{"formula": "Sn₂GeSiO₈", "sg": "#35", "xc": "HSE06@PBE", "calculated VBM–CBM gap [eV]": 3.3}
{"formula": "WMoS₂Se₂", "sg": "#156", "case": "uniaxial strain ∥ [11-20]: +2%", "xc": "PBE+D3(BJ)", "mean transverse normal strain [%]": -0.356}
{"formula": "MgZnO₂", "sg": "#12", "xc": "r2SCAN+D4", "atomic volume [Å3/atom]": 9}
{"formula": "Pb₂AlTaO₆", "sg": "#225", "xc": "MACE-MPA-0 (machine-learned potential)", "atomic volume [Å3/atom]": 13}
{"formula": "Cd₄Hg₂SeTe₅", "sg": "#156", "case": "+2.4% equibiaxial strain in (0001)", "xc": "LDA", "remark": "doubtful: the gap is so narrow that the bands may be crossed or inverted", "calculated smallest valence-to-conduction band gap at the same k-point [eV]": 0.161}
{"formula": "ScAlIn₂O₆", "sg": "#146", "case": "uniaxial strain ∥ [0001]: -3%", "xc": "PBEsol", "ΔE vs. the undeformed cell [meV atom⁻¹]": 6.467, "uniaxial tensile stress (negative in compression) [GPa]": -5.898}
{"formula": "hexagonal zinc monosulfide", "case": "-1% equibiaxial strain in (0001)", "xc": "GW (G0W0@PBE)", "calculated smallest valence-to-conduction band gap at the same k-point [eV]": 3.238, "lab value": "unstrained ZnS (2H, P63mc): band gap = 3.91 eV (2 K, gap at Gamma)"}
{"formula": "Al₄P₂AsSb", "sg": "#160", "xc": "PBE", "hole effective mass (harmonic mean over directions) [mₑ]": 0.273}
{"formula": "Ge₂SSe", "sg": "#166", "xc": "LDA", "lowest q = 0 optical phonon frequency ν_opt (minus sign if imaginary) [cm⁻¹]": -74.55}
{"formula": "In₄Al₂As₅Sb", "sg": "#8", "case": "+2% equibiaxial strain in (100)", "xc": "r2SCAN", "calculated VBM–CBM gap [eV]": 0.4}
{"formula": "CsCl", "sg": "F-43m", "xc": "PBEsol", "remark": "without LO-TO splitting", "highest Γ-point phonon frequency [cm⁻¹]": 111, "lab value": "CsCl (Pm-3m): highest zone-centre phonon = 101 cm⁻¹ (film, far-infrared transmission)"}
{"formula": "ZnSnO₂", "sg": "#129", "xc": "MACE-MPA-0 (machine-learned potential)", "remark": "doubtful: it includes the strain energy of another functional's geometry", "ΔE_f [eV/atom]": -1.3}
{"formula": "Li₂TiMoO₆", "sg": "#25", "xc": "r2SCAN", "calculated VBM–CBM gap [eV]": 1.5}
{"formula": "GeSi₇C₈", "sg": "#156", "case": "[1-100]–[0001] shear strain: +2.25%", "xc": "PBEsol", "calculated smallest valence-to-conduction band gap at the same k-point [eV]": 3.157}
{"formula": "Ni₄SiGe₃", "sg": "#6", "case": "-1% equibiaxial strain in (001)", "xc": "r2SCAN", "density of electronic states g(E) within roughly 0.2 eV on either side of the Fermi level [states/eV per atom]": 0.303, "ΔE vs. the undeformed cell [meV atom⁻¹]": 2.235, "average of the two in-plane principal stresses (tension taken as positive) [GPa]": -2.684}
{"formula": "GaBNP", "sg": "#187", "case": "constrained to the AlBNP lattice", "xc": "PBE+D3(BJ)", "mean NN distance [Å]": 1.825, "average distance from the Ga site to its 3 nearest neighbors [Å]": 1.825}
{"formula": "Ti₃SeS₂", "sg": "#8", "case": "uniaxial [100] strain of +1.6%, laterally clamped", "xc": "GFN1-xTB (tight binding)", "density of electronic states g(E) within roughly 0.2 eV on either side of the Fermi level [states/eV per atom]": 2.089}
{"formula": "Pb₂GeSi₅", "sg": "#35", "case": "uniaxial strain ∥ [001]: +0.8%", "xc": "PBE", "longest Ge–neighbour distance in the first coordination sphere [Å]": 2.700, "mean transverse normal strain [%]": -0.223}
{"formula": "In₄Ga₂P₃As₃", "sg": "#8", "case": "-1.5% equibiaxial strain in (001)", "xc": "PBEsol", "lattice parameter along the a axis [Å]": 17.77, "lattice constant b [Å]": 4.065, "unit-cell edge length c [Å]": 8.306, "density [g/cm^3]": 5.206, "mean NN distance [Å]": 2.478, "shortest center-to-vertex distance in the In coordination polyhedron [Å]": 2.515}
{"formula": "ReAsBr", "sg": "#187", "xc": "r2SCAN", "remark": "doubtful: it includes the strain energy of another functional's geometry", "ΔE_f [eV/atom]": 0.4}
{"formula": "LuGaAlN₃", "sg": "#44", "xc": "PET-OMAD-S (machine-learned potential)", "ΔE_f [eV/atom]": -1.0}
{"formula": "RhCo₃", "sg": "#221", "xc": "PBE", "bulk modulus [GPa]": 199}
{"formula": "Pd2Si", "sg": "P-62m", "case": "-3% biaxial strain in the (0001) plane", "xc": "LDA", "density of electronic states g(E) within roughly 0.2 eV on either side of the Fermi level [states/eV per atom]": 0.222, "ΔE vs. the undeformed cell [meV atom⁻¹]": 13.44, "average of the two in-plane principal stresses (tension taken as positive) [GPa]": -5.550}
{"formula": "Fe₃PdPt₃Ni₅", "sg": "#47", "xc": "revPBE", "density of electronic states g(E) within roughly 0.4 eV on either side of the Fermi level [states/eV per atom]": 0.932, "electron spin polarization in an energy window around E_F [%]": -51.54, "maximum site-projected spin moment [μ_B]": 3.077}